Simulation summary

At the HSE level, the (010) surface of Cu3Nb2O8 (P-1) (9.6 Å film) (remark: not the ground state; doubtful) shows a computed band gap of 0.5 eV. As measured, Cu3Nb2O8 (P-1) has a band gap of 2.5 eV (film, 145 nm, 295 K, UV-vis absorption edge).

According to HSE03, BeZn3S2Se2 (R3m) has a computed band gap of 2.7 eV.

According to r2SCAN-L, monoclinic TiMo2Si3Ge3 (No. 5) has a computed band gap of 0.0 eV.

At the HISS level, the (010) facet of orthorhombic In3Al2P4As (No. 44) (4.1 Å film) shows a computed band gap of 2.5 eV.